DFT results

WC run on K3Cu3P2 (R-3m) finished: atomic volume = 22.1 Å3/atom; vs observed: volume 23.53 Å³/atom (diffraction)
revM06 run on silver zinc phosphate (I-4), -1.6% (001) biaxial strain finished: atomic volume = 14.2 Å3/atom; vs observed: unstrained AgZnPO4 (P21/c): volume 14.08 Å³/atom (296 K, diffraction)
BEEF-vdW run on Cs2CaH2F2 (I4/mmm), at 1 GPa finished: atomic volume = 23.2 Å3/atom
rigid-ion Morse (force field) run on NiSiO3 (R-3), -0.75% uniaxial strain along [0001] finished: atomic volume = 9.1 Å3/atom
PBEsol run on ZnAlBO4 (I-4), -0.8% (001) biaxial strain finished: atomic volume = 10.1 Å3/atom
AM05 run on BaMg2InGa (I4mm) finished: atomic volume = 27.2 Å3/atom
r2SCAN+rVV10 run on AlBN2 (Pm), -0.75% biaxial strain in the (100) plane finished: atomic volume = 9.3 Å3/atom
r2SCAN run on CsAuF5 (C2/m) finished: atomic volume = 18.3 Å3/atom
PBEsol run on RbK3AuICl2 (Pm) finished: atomic volume = 36.1 Å3/atom
LDA run on β1-Cu3Al (Fm-3m), -1% biaxial strain in the (111) plane finished: atomic volume = 11.3 Å3/atom
SCAN+rVV10 run on Mg2ZnCdSe4 (I-4) finished: atomic volume = 25.6 Å3/atom
r2SCAN run on Ag2GaBTe2Se2 (C2) finished: atomic volume = 24.6 Å3/atom
vdW-DF2 run on BiSbO4 (I41/a) finished: atomic volume = 15.4 Å3/atom; vs observed: BiSbO4 (C2/c): volume 12.86 Å³/atom (293 K, diffraction)
r2SCAN run on BeCdGeS3O (P1) finished: atomic volume = 18.7 Å3/atom
AM05 run on rhombohedral BaTiO3 (R3m) finished: atomic volume = 12.9 Å3/atom; vs observed: volume 12.84 Å³/atom (diffraction)
MACE-MPA-0 (machine-learned potential) run on In4AuSb2As3 (Imm2) finished: atomic volume = 31.0 Å3/atom
r2SCAN+SOC run on Mo4Ag (I4/m) finished: atomic volume = 16.0 Å3/atom
WC run on wurtzite MgTe (P63mc) finished: atomic volume = 33.4 Å3/atom; vs observed: volume 32.42 Å³/atom (diffraction)
HISS run on K2I2BrCl (P1) finished: atomic volume = 40.4 Å3/atom
OFR2 run on AuCuHgGeS4 (I-4) finished: atomic volume = 21.0 Å3/atom
PBEsol run on W2Mo4CoRu3 (Amm2) finished: atomic volume = 14.5 Å3/atom
r2SCAN run on SrCu2Al3 (P6/mmm) finished: atomic volume = 17.9 Å3/atom
LAK run on tetragonal PbTiO3 (P4mm) finished: atomic volume = 13.9 Å3/atom; vs observed: volume 12.66 Å³/atom (90 K, diffraction)
GFN1-xTB (tight binding) run on Al2Ga2SbAs3 (Pmm2), +1.5% (001) biaxial strain finished: atomic volume = 24.2 Å3/atom